Task: estimate the rMS-RPBEl result for trigonal Pd₂Tl₃ (space group P-3m1).
Answer: formation energy -0.2 eV/atom

Q: What does DFT-LDA give for CaZrCo2 (space group P4/mmm)?
A: The density of states within about 0.2 eV of the Fermi level is 0.664 states/eV per atom, the mean Fermi velocity is 2.412 10⁵ m/s and the largest spin moment on one atom is 0.000 μB.

Q: What does rev-vdW-DF2+U give for tetragonal ErFe₂Si₂ (space group I4/mmm)?
A: The spin polarisation near the Fermi level is -19.15 % and the largest spin moment on one atom is 2.978 μB.

Q: What does HISS give for tetragonal Y₆PdPtAg₄ (space group I4/mmm)?
A: The density of states within about 0.4 eV of the Fermi level is 0.550 states/eV per atom and the energy of mixing from Y3PdAg2 and Y3PtAg2 in the P4/mmm structure is -3.469 meV/atom.

Task: estimate the GGA-PBEsol result for monoclinic Co₂NiSi₃P₆ (space group C2) (ε_biax = -2.4% in the (010) plane).
Answer: density of states within about 0.4 eV of the Fermi level 0.466 states/eV per atom, energy relative to the unstrained cell 7.655 meV/atom and mean in-plane stress, positive in tension -3.096 GPa

Q: What does DFT-LDA give for NaLi2As (space group R3m) (remark: doubtful)?
A: The hole mass (harmonic mean over directions) is 0.245 m_e.

Q: What does r2SCAN+SOC give for cubic FeV (space group Pm-3m) (remark: doubtful)?
A: The net magnetic moment is 0.4 μB/atom.
Experimentally, it has a net moment of 0.41 μB/atom (roughly).

Q: What does HSE06 hybrid DFT give for Ru2Al (space group P-3m1) (on the lattice of Cu2Al)?
A: The computed band gap is 0.0 eV.

Q: What does PET-OMAD-S (machine-learned potential) give for tetragonal Ga₇NAs₆ (space group I-4m2) (remark: without LO-TO splitting)?
A: The highest zone-center phonon frequency is 424 cm-1.

Q: What does GGA-PBEsol give for trigonal WMoAgAl₉ (space group P312)?
A: The elastic constant C33 is 258.9 GPa, the elastic constant C44 is 86.92 GPa, the Poisson's ratio (Hill average) is 0.330, the longitudinal speed of sound in a polycrystal is 5.886 km/s, the transverse speed of sound in a polycrystal is 2.967 km/s and the elastic Debye temperature is 398.6 K.

Q: What does MS0 give for tetragonal CuNiGaAl (space group P4mm) (fixed PdNiGaAl cell)?
A: The computed band gap is 0.0 eV.

Q: What does vdW-DF-cx give for monoclinic PbSiS₂Se₂ (space group C2) (remark: doubtful: it includes the strain energy of another functional's geometry)?
A: The formation energy is -0.3 eV/atom.

Task: estimate the PBEsol+D3(BJ) result for trigonal Ba₂ZnH₆ (space group P-3m1) (ε_biax = +2.4% in the (0001) plane).
Answer: lowest optical phonon at the zone centre (negative if imaginary) 104.3 cm⁻¹, mean electronic relative permittivity 6.290 and long-wavelength refractive index (mean over directions) 2.508

Q: What does HSE06 hybrid DFT give for trigonal Ga₂AlAs₃ (space group P-3m1)?
A: The density of states within about 0.2 eV of the Fermi level is 0.407 states/eV per atom.

Task: estimate the GGA-PBEsol result for tetragonal LaPdGe (space group I4₁md).
Answer: density of states within about 0.2 eV of the Fermi level 0.613 states/eV per atom

Task: estimate the HSE06 hybrid DFT result for orthorhombic RbNbS₃ (space group Amm2) (fixed KNbS₃ cell).
Answer: computed band gap 0.4 eV

Q: What does MACE-MPA-0 (machine-learned potential) give for orthorhombic NaBiHf₂O₆ (space group Imm2) (uniaxially strained by -2% along [001])?
A: The energy relative to the unstrained cell is 2.788 meV/atom and the uniaxial stress, positive in tension is -3.284 GPa.

Q: What does MS1 give for monoclinic VF₂Cl₂ (space group P2/c) (P = 6 GPa)?
A: The largest spin moment on one atom is 1.046 μB.

Q: What does GGA-PBEsol give for tetragonal LaMnFePb₂ (space group I-4m2) (remark: not the ground state)?
A: The lowest optical phonon at the zone centre (negative if imaginary) is -46.19 cm⁻¹.

Task: estimate the HSE06 hybrid DFT result for tetragonal Ca₂GaSn (space group P4/mmm).
Answer: lowest optical phonon at the zone centre (negative if imaginary) 35.11 cm⁻¹

Task: estimate the PET-OMat-S (machine-learned potential) result for tetragonal Ti₄IrAg (space group P4/mmm).
Answer: shear modulus (Hill average) 63.68 GPa, Young's modulus (Hill average) 164.8 GPa, elastic constant C11 223.2 GPa, elastic constant C12 73.51 GPa, elastic constant C13 110.6 GPa and elastic constant C33 165.8 GPa

Task: estimate the HSE06 hybrid DFT result for hexagonal Ti₄InSiC₂ (space group P-6m2).
Answer: computed band gap 0.0 eV

Q: What does HSE06 hybrid DFT give for orthorhombic B₅N₂As₃ (space group Imm2)?
A: The mean electron effective mass is 0.34 m_e.

Task: estimate the HSE06 hybrid DFT result for EuTi2Ir2 (space group I4/mmm) (on the lattice of CaTi2Ir2).
Answer: computed band gap 0.0 eV